HSE06 gives Cl8 Ra1 Sr3 (No. 139) a calculated least direct gap of 6.50 eV, a calculated band gap with spin-orbit coupling of 6.50 eV and a calculated least direct gap with spin-orbit coupling of 6.50 eV.

r2SCAN predicts that Ba1 O5 Sr2 Zr1 (No. 71) has a calculated least direct gap of 3.58 eV.

HSE06 gives La1 P1 Se4 (No. 11) a calculated least direct gap of 2.15 eV and a calculated band gap with spin-orbit coupling of 2.09 eV.

r2SCAN+U+rVV10 gives H2 I2 Ni1 (No. 12) a calculated least direct gap of 1.84 eV and a calculated band gap with spin-orbit coupling of 1.61 eV.

HSE06 gives Cs1 F4 Rb1 Sr1 (No. 107) a calculated least direct gap of 7.54 eV and a calculated band gap with spin-orbit coupling of 7.53 eV.

HSE06 predicts that Br8 Cs1 Mn2 Pu1 (No. 148) has a calculated least direct gap of 3.17 eV.

HSE06 predicts that O2 Si1 (No. 58) has a calculated least direct gap of 7.49 eV and a calculated band gap with spin-orbit coupling of 7.45 eV. In experiments on O2 Si1 (P42/mnm), the optical gap is 8.75 eV (single crystal, 290 K, optical absorption threshold). In experiments on O2 Si1 (quartz, P3121), the band gap is 9.0 eV (approximate).

HSE06 gives Cs1 K2 O4 Ta1 (No. 121) a calculated least direct gap of 5.34 eV, a calculated band gap with spin-orbit coupling of 5.32 eV and a calculated least direct gap with spin-orbit coupling of 5.32 eV.

r2SCAN predicts that Rb3LaO3 (Imma) has a calculated least direct gap of 1.62 eV.

HSE06 gives Ruddlesden–Popper Sr4Cr3O10 a calculated least direct gap of 2.08 eV.

HSE06 gives NiUO4 (Imma) a calculated least direct gap of 3.27 eV and a calculated band gap with spin-orbit coupling of 3.00 eV.

HSE06 predicts that Mn1 Ni1 O7 V2 (No. 5) has a calculated least direct gap of 2.49 eV.

HSE06 predicts that Ba2LaGaS5 (P-1) has a calculated least direct gap of 3.31 eV and a calculated band gap with spin-orbit coupling of 3.12 eV.

HSE06 predicts that C6H5AlO6P2 (No. 14) has a calculated least direct gap of 4.98 eV and a calculated band gap with spin-orbit coupling of 4.98 eV.

HSE06 predicts that Nb8 O14 Sr1 (No. 55) has a calculated least direct gap of 0.92 eV and a calculated band gap with spin-orbit coupling of 0.92 eV.

HSE06 predicts that LiTaO3 (P4/mbm) has a calculated least direct gap of 4.25 eV, a calculated band gap with spin-orbit coupling of 3.75 eV and a calculated least direct gap with spin-orbit coupling of 4.06 eV. When LiTaO3 (R3c) is measured, the smallest direct gap is 4.9 eV (298 K) and the band gap is 4.7 eV.